Formula; Symmetry; System; Theory; Remark; Result; experiment
Fe1 Rh4 Sn1 Zn2; P4/mmm; -; v2-sregTM; -; net magnetization 0.55 μB per atom; -
F6 K1 Mn1 V1; P312; -; HSE06; -; maximum local spin moment 4.651 μ_B; -
Ta5Al2C3; R-3m; -; SevenNet-l3i5 (machine-learned potential); without LO-TO splitting; highest Γ-point phonon frequency 626 cm^-1; -
Ge1 Nb2 Ni2 Si1; Pmc2_1; -; OFR2; doubtful: it includes the strain energy of another functional's geometry; ΔHf -0.63 eV/atom; -
C6H4S4; P2_1/c; -; r2SCAN+rVV10; doubtful; CBM effective mass 1.33 m_e; -
C4 Hf1 Si3; Amm2; -; sX-LDA; -; volume 11.3 Å³ per atom; -
Ba2Sc3GaO8; P3; -; revTPSS; doubtful: it includes the strain energy of another functional's geometry; ΔHf -2.87 eV/atom; -
Mo5 Nb1 W4; P4/mmm; -; r2SCAN; -; computed energy band gap 0.00 eV; -
Al5 Ir2 Ta1; I4/mmm; -; PET-OMat-S (machine-learned potential); -; bulk elastic modulus 155 GPa; -
Ca1 Fe2 Si2; I4/mmm; ε_[001] = -2%, uniaxial; PBEsol; -; "unit-cell parameter a 3.916 angstrom; unit cell dimension c 9.651 angstrom; crystal density 4.666 g cm⁻³; average distance from each atom to its closest neighbor 2.415 angstrom; shortest Fe–neighbor distance in the first coordination shell 2.255 angstrom; d_max from Fe to its first coordination shell 2.255 angstrom"; unstrained Ca1 Fe2 Si2 (I4/mmm): a = 3.939 Å (powder X-ray diffraction)
Bi2 Ca1 O6 Ti1; R3; under an applied pressure of 16 GPa; AM05; -; computed lowest direct bandgap 2.726 eV; -
C2H8N6NiS2; P21/c; at 1 GPa; rVV10; -; volume 9.6 Å³ per atom; C2H8N6NiS2 (P21/c) at ambient pressure: volume = 10.35 Å³/atom (293 K, diffraction)
LaCoGe; P4/nmm; -1.5% biaxial strain in the (001) plane; r2SCAN; doubtful: it relaxed to a cell whose proportions differ from the given one's by over 8%; net magnetization 0.39 μB per atom; -
Al2 Co1 Ni1; P4/mmm; -; HSE06; -; volume 11.5 Å³ per atom; -
Cs2CdTe2; Ibam; -; SevenNet-0+D3(BJ) (machine-learned potential); -; bulk elastic modulus 13 GPa; -
ordered Cd0.5Hg0.5S; R3m; -0.75% (10-10) biaxial strain; PBEsol; -; "strain energy Es 0.682 meV/atom; average in-plane stress (σxx + σyy)/2 (tensile > 0) -0.582 GPa"; -
WMoS3Se; -; sheet, -2% uniaxial strain in its plane, at right angles to a shortest lattice vector; WC; -; computed lowest direct bandgap 1.728 eV; -
La1 Ni1 O3; Imma; -; optB86b-vdW; -; computed energy band gap 0.00 eV; La1 Ni1 O3 (phase not stated): band gap = 0 eV (metallic, no gap)
Cu2 Ga1 In1 O4; P-6m2; -; r2SCAN+D3(BJ)-ATM; -; "min. optical phonon freq. at Γ (imag. as negative) 26.63 cm^-1; one-third of the trace of the high-frequency dielectric tensor 5.231; long-wavelength refractive index n∞ averaged over polarisation directions 2.287"; -
Ag3 P1 Se4; Pmn2_1; +1.6% (100) biaxial strain; r2SCAN; -; computed energy band gap 0.81 eV; -
Ba1 Mn1 O6 Os1; P312; -4.5% biaxial strain in (0001), no Poisson relaxation; r2SCAN; -; "average distance from each atom to its closest neighbor 1.941 angstrom; shortest Os–neighbor distance in the first coordination shell 1.904 angstrom; d_max from Os to its first coordination shell 1.904 angstrom"; -
ordered Zr0.75Ti0.25O2; I-42m; +0.8% (001) biaxial strain; PBEsol; -; volume 11.0 Å³ per atom; -
CuFeBi; P4/nmm; +0.8% uniaxial strain along [001]; HISS; -; computed energy band gap 0.00 eV; -
ordered MgS0.5Te0.5; P1; -; HSE06; -; "crystal density 3.127 g cm⁻³; average distance from each atom to its closest neighbor 2.539 angstrom; unit-cell parameter a 7.369 angstrom; lattice parameter b 7.387 angstrom; unit cell dimension c 8.591 angstrom"; -
paraelectric lithium tantalate; -; -; mBEEF; -; volume 10.5 Å³ per atom; LiTaO3 (R3c): volume = 10.56 Å³/atom (diffraction)
Al2 Co1 Ir2; I4/mmm; -; PBEsol+DMFT; -; computed energy band gap 0.00 eV; -
CaSiBr6; R-3; -; HSE06; -; computed lowest direct bandgap 3.315 eV; -
Al4 Hf5; P6_3/mcm; -; PET-OMat-S (machine-learned potential); -; volume 19.4 Å³ per atom; -
TaFe4Cd; F-43m; -; PBEsol+SOC; -; net magnetization 1.07 μB per atom; -
Cs2 H1 I1; P4/mbm; -0.5% (001) biaxial strain; PBEsol; without LO-TO splitting; highest Γ-point phonon frequency 613 cm^-1; -
Fe1 Ni6 Zr1; P4/mmm; -; PBEsol; -; ΔHf -0.23 eV/atom; -
Fe1 Mn1 Si2; P4/mmm; -; OFR2; -; ΔHf -0.38 eV/atom; -